{"compound": "tetragonal Mg2NbPd3", "space_group": "#123", "method": "HSE06 hybrid DFT", "density of states within about 0.2 eV of the Fermi level [states/eV per atom]": 0.348, "shear modulus (Hill average) [GPa]": 62.74, "Young's modulus (Hill average) [GPa]": 161.7, "elastic constant C11 [GPa]": 229.2, "elastic constant C12 [GPa]": 63.54, "elastic constant C13 [GPa]": 100.1}
{"compound": "ZrZnSn", "space_group": "P63/mmc", "method": "HSE06 hybrid DFT", "density of states within about 0.2 eV of the Fermi level [states/eV per atom]": 0.677}
{"compound": "CuAuSn", "space_group": "I4mm", "method": "AM05", "remark": "doubtful: the k-mesh, or the interpolation on it, may be too coarse", "density of states within about 0.2 eV of the Fermi level [states/eV per atom]": 0.297, "mean Fermi velocity [10⁵ m/s]": 10.17}
{"compound": "trigonal Ti2N", "space_group": "#164", "system": "lattice parameters set to Hf2N values", "method": "r2SCAN meta-GGA", "density of states within about 0.2 eV of the Fermi level [states/eV per atom]": 0.843, "mean Fermi velocity [10⁵ m/s]": 2.272}
{"compound": "tetragonal RuCu3Al4", "space_group": "#123", "method": "HSE06 hybrid DFT", "density of states within about 0.2 eV of the Fermi level [states/eV per atom]": 0.185}
{"compound": "cubic FePtRhGe", "space_group": "#216", "method": "MS-PBEl", "density of states within about 0.2 eV of the Fermi level [states/eV per atom]": 0.942, "mean Fermi velocity [10⁵ m/s]": 3.116, "spin polarisation near the Fermi level [%]": -27.14, "largest spin moment on one atom [μB]": 3.054}
{"compound": "tetragonal RuAl", "space_group": "#141", "method": "r²SCAN+SOC", "density of states within about 0.2 eV of the Fermi level [states/eV per atom]": 0.846, "mean Fermi velocity [10⁵ m/s]": 3.380}
{"compound": "VSn", "space_group": "P6/mmm", "method": "LAK", "density of states within about 0.2 eV of the Fermi level [states/eV per atom]": 0.739}
{"compound": "orthorhombic NbZrTi2N4", "space_group": "#25", "system": "lattice parameters set to HfZrTi2N4 values", "method": "DFT (PBEsol)", "density of states within about 0.2 eV of the Fermi level [states/eV per atom]": 0.440}
{"compound": "orthorhombic Nb5Al3", "space_group": "#65", "method": "optB88-vdW", "density of states within about 0.2 eV of the Fermi level [states/eV per atom]": 0.642}
{"compound": "tetragonal Cu5InTe", "space_group": "#123", "method": "r²SCAN+rVV10", "density of states within about 0.2 eV of the Fermi level [states/eV per atom]": 0.255}
{"compound": "Ti2SiC", "space_group": "P63/mmc", "method": "r²SCAN+SOC", "density of states within about 0.2 eV of the Fermi level [states/eV per atom]": 0.379}
{"compound": "hexagonal CaRh3SnGe", "space_group": "#187", "method": "mBEEF", "remark": "doubtful", "density of states within about 0.2 eV of the Fermi level [states/eV per atom]": 0.320}
{"compound": "rhombohedral TaPdS2", "space_group": "#166", "method": "SOGGA", "density of states within about 0.2 eV of the Fermi level [states/eV per atom]": 0.303, "mean Fermi velocity [10⁵ m/s]": 5.215}
{"compound": "YMoC2", "space_group": "P63/mmc", "system": "on the lattice of ScMoC2", "method": "r2SCAN meta-GGA", "density of states within about 0.2 eV of the Fermi level [states/eV per atom]": 0.397}
{"compound": "orthorhombic AuCu", "space_group": "#51", "method": "r²SCAN+D3(BJ)-ATM", "density of states within about 0.2 eV of the Fermi level [states/eV per atom]": 0.265, "mean Fermi velocity [10⁵ m/s]": 10.92, "energy relative to the I41/amd structure [meV/atom]": -18.28}
{"compound": "tetragonal Ti2Pd2Ni2InAl", "space_group": "#115", "method": "BEEF-vdW", "density of states within about 0.2 eV of the Fermi level [states/eV per atom]": 0.850}
{"compound": "hexagonal Rh2Sb", "space_group": "#194", "method": "mBEEF", "density of states within about 0.2 eV of the Fermi level [states/eV per atom]": 0.789}
{"compound": "InSbO2", "space_group": "R-3m", "method": "optB86b-vdW", "density of states within about 0.2 eV of the Fermi level [states/eV per atom]": 0.160, "mean Fermi velocity [10⁵ m/s]": 11.92}
{"compound": "orthorhombic HfNbTi2C4", "space_group": "#25", "method": "DFT-LDA", "density of states within about 0.2 eV of the Fermi level [states/eV per atom]": 0.253}
{"compound": "orthorhombic Ti3W3Si4", "space_group": "#38", "method": "r2SCAN meta-GGA", "density of states within about 0.2 eV of the Fermi level [states/eV per atom]": 0.593}
{"compound": "monoclinic Ag2ZnGeSeTe3", "space_group": "#8", "system": "lattice parameters set to Ag2CdGeSeTe3 values", "method": "optB88-vdW", "density of states within about 0.2 eV of the Fermi level [states/eV per atom]": 0.245}
{"compound": "tetragonal SrHg3Ga", "space_group": "#107", "system": "lattice parameters set to SrZn3Ga values", "method": "DFT-LDA", "density of states within about 0.2 eV of the Fermi level [states/eV per atom]": 0.338}
{"compound": "orthorhombic ZnGa3Si4", "space_group": "#44", "method": "vdW-DF2", "density of states within about 0.2 eV of the Fermi level [states/eV per atom]": 0.383}
{"compound": "tetragonal HfZrMoCo", "space_group": "#99", "system": "lattice parameters set to HfZrMoRh values", "method": "SCAN", "density of states within about 0.2 eV of the Fermi level [states/eV per atom]": 0.901, "mean Fermi velocity [10⁵ m/s]": 3.758, "spin polarisation near the Fermi level [%]": -0.72, "largest spin moment on one atom [μB]": 1.393}
{"compound": "trigonal Hf6O", "space_group": "#162", "system": "lattice parameters set to Ti6O values", "method": "DFT (PBEsol)", "density of states within about 0.2 eV of the Fermi level [states/eV per atom]": 0.390}
{"compound": "orthorhombic WMoO4", "space_group": "#44", "method": "SCAN+rVV10", "density of states within about 0.2 eV of the Fermi level [states/eV per atom]": 0.431}
{"compound": "cubic CaLi2", "space_group": "#227", "method": "r²SCAN+SOC", "density of states within about 0.2 eV of the Fermi level [states/eV per atom]": 0.706}
{"compound": "cubic W3Rh", "space_group": "#221", "system": "lattice parameters set to W3Ag values", "method": "DFT (PBEsol)", "density of states within about 0.2 eV of the Fermi level [states/eV per atom]": 1.011, "mean Fermi velocity [10⁵ m/s]": 5.692, "Drude plasma energy (mean over directions) [eV]": 7.811, "resistivity times mean free path, ρλ (mean over directions) [10⁻¹⁶ Ω m²]": 4.968}
{"compound": "full-Heusler Co2FeSi", "system": "ε_[001] = -3.6%, uniaxial", "method": "r2SCAN meta-GGA", "density of states within about 0.2 eV of the Fermi level [states/eV per atom]": 0.209, "mean Fermi velocity [10⁵ m/s]": 7.815, "largest spin moment on one atom [μB]": 3.115, "energy relative to the unstrained cell [meV/atom]": 11.24, "uniaxial stress, positive in tension [GPa]": -9.347, "experiment": "unstrained Co2FeSi (L2_1 full Heusler, Fm-3m): ordered moment = 2.6 μB (for Fe, 300 K, XMCD at L2)"}
{"compound": "cubic La4O", "space_group": "#221", "system": "ε_biax = -2.4% in the (110) plane", "method": "r2SCAN meta-GGA", "density of states within about 0.2 eV of the Fermi level [states/eV per atom]": 1.040, "energy relative to the unstrained cell [meV/atom]": 10.86, "mean in-plane stress, positive in tension [GPa]": -2.535}
{"compound": "tetragonal BaY3", "space_group": "#123", "method": "DFT-LDA", "density of states within about 0.2 eV of the Fermi level [states/eV per atom]": 1.842, "mean Fermi velocity [10⁵ m/s]": 2.297}